Calculated properties

AuBa₆Ru [No. 148] by r2SCAN -> volume 49.6 Å³ per atom
F₆GaLiSi [No. 149] by r2SCAN -> volume 13.4 Å³ per atom
Bi₂Cs₄NaRb [No. 187] by r2SCAN+rVV10 -> volume 50.5 Å³ per atom
CrGaMnRh [No. 216] by r2SCAN -> volume 13.8 Å³ per atom
Ba₂NpRb₃Se₆ [No. 12] by r2SCAN+rVV10 -> volume 35.2 Å³ per atom
CuF₉K₃Zn₂ [No. 12] by r2SCAN+U -> volume 13.2 Å³ per atom
CuMnPtRh [No. 47] by r2SCAN -> volume 13.7 Å³ per atom
alpha-lithium uranyl phosphate [No. 2] by r2SCAN -> volume 13.1 Å³ per atom
Ga3Al [I4/mmm] by r2SCAN -> volume 17.2 Å³ per atom
BiFeO₅V [No. 2] by r2SCAN+U -> volume 13.8 Å³ per atom
Cl₈HgLi₃Na₃ [No. 166] by r2SCAN -> volume 21.0 Å³ per atom
Ba₆InNi₂ [No. 71] by r2SCAN -> volume 40.7 Å³ per atom
LaLuO₂ [No. 166] by r2SCAN -> volume 15.1 Å³ per atom
C₁₀H₂₂Cl₄N₂Pd [No. 14] by r2SCAN+rVV10 -> volume 9.7 Å³ per atom
Ca₂Ge₄Ir₃Mn [No. 115] by r2SCAN -> volume 18.1 Å³ per atom
Rb₂Sb₂Se₆Sn [No. 147] by r2SCAN+rVV10 -> volume 31.9 Å³ per atom
O₂RaRb₂ [No. 14] by r2SCAN+rVV10 -> volume 25.9 Å³ per atom
CoGa₈Y₂ [No. 123] by r2SCAN -> volume 17.7 Å³ per atom
CaNi₂Si [No. 194] by r2SCAN -> volume 16.7 Å³ per atom [measured: volume = 17.16 Å³/atom (diffraction)]
GaO₆SbTi [No. 102] by r2SCAN -> volume 10.7 Å³ per atom
Cr₂Ge₅Ti₄ [No. 72] by r2SCAN -> volume 15.1 Å³ per atom
Co₄PdTa [No. 216] by r2SCAN -> volume 12.5 Å³ per atom
LaCo2Ru [R3m] by r2SCAN -> volume 19.3 Å³ per atom
PdPtSn [No. 11] by r2SCAN -> volume 17.5 Å³ per atom
AlInOY₄ [No. 63] by r2SCAN -> volume 24.7 Å³ per atom
Ga₂Ir₂Li₂TiZn [No. 115] by r2SCAN -> volume 13.8 Å³ per atom
Ce₃LaP₆Th₂ [No. 12] by r2SCAN+rVV10 -> volume 25.9 Å³ per atom
BiMg₄NSn [No. 63] by r2SCAN -> volume 20.0 Å³ per atom
C12H8Br2N4Ni [Pnnm] by r2SCAN+rVV10 -> volume 12.9 Å³ per atom
Cl₅In [No. 10] by r2SCAN+rVV10 -> volume 27.4 Å³ per atom
Ba₃Ca₇ [No. 12] by r2SCAN -> volume 49.1 Å³ per atom
Bi₅Ca₂Sn [No. 44] by r2SCAN+rVV10 -> volume 29.8 Å³ per atom